DFT results

InGa2AlSb4 in Pm, No. 6 by DFT (LDA) (remark: without LO-TO splitting) → maximum zone-center phonon frequency (no LO-TO splitting) 318 1/cm
LiMn4Ni3O12 in R-3, No. 148 by PBE+U → net spin moment 0.85 μ_B/atom
LiAgF2 in I-42d, No. 122 by DFT-PBEsol → energy relative to the Cm phase 18.63 meV atom⁻¹
ZrSe2 (zirconium diselenide) in P-3m1, No. 164, -1.5% uniaxial strain along [11-20] by PBE+D3(BJ) → average transverse strain 0.216 %
WTaS3Te in P3m1, No. 156 by DFT (LDA) → density of states within about 0.2 eV of the Fermi energy 0.428 states/eV per atom
lonsdaleite (carbon) in P63/mmc, No. 194, +2% biaxial strain in the (0001) plane by DFT (LDA) → orientationally averaged effective hole mass (harmonic average) 0.463 m_e [observed: unstrained C (diamond, Fd-3m): hole mass 0.75 m_e (Hall effective mass)]
SiGe in P63/mmc, No. 194 by AM05 → E_f 0.27 eV/atom
SrGeO3 (strontium germanate) in R32, No. 155, at 15 GPa by HSE06@PBE → calculated band gap Eg 3.41 eV [observed: SrGeO3 (cubic perovskite, Pm-3m) at ambient pressure: band gap 2.8 eV]
Ba3HfTi2O9 in P4mm, No. 99, -1.2% biaxial strain in the (001) plane by SevenNet-l3i5+D3(BJ) (machine-learned potential) (remark: doubtful) → strain energy per atom 3.849 meV atom⁻¹, ⟨σ∥⟩ (tension positive) -3.627 GPa
tetragonal YOCl in P4/nmm by DFT-r2SCAN (remark: without LO-TO splitting) → maximum zone-center phonon frequency (no LO-TO splitting) 524 1/cm
ZnSiN2 in P3m1, +2% uniaxial strain along [0001], other dimensions held by DFT-PBE → orientationally averaged effective hole mass (harmonic average) 0.538 m_e, strain energy per atom 4.276 meV atom⁻¹, tension-positive uniaxial stress 6.794 GPa
Ga2AlSb3 in Cm, No. 8, Cm order by DFT-r2SCAN → total energy with respect to the Cc-ordered phase -0.129 meV atom⁻¹
TiO2 in P42/nmc, at 4 GPa by GFN1-xTB (tight binding) (remark: doubtful: it relaxed to a cell whose proportions differ from the given one's by over 8%) → orientationally averaged effective hole mass (harmonic average) 2.113 m_e [observed: TiO2 (anatase, I41/amd) at ambient pressure: hole mass 0.8 m_e (298 K)]
MgCd2S2Se in P3m1, No. 156 by DFT (LDA) → E_f -0.89 eV/atom
MoAs in I41md by PW91 → density of states within about 0.2 eV of the Fermi energy 0.735 states/eV per atom, ⟨vF⟩ 3.301 10⁵ m/s
Y2TaNbO8 in C2, -3% uniaxial strain along [010] by DFT-r2SCAN → strain energy per atom 7.579 meV atom⁻¹, tension-positive uniaxial stress -6.545 GPa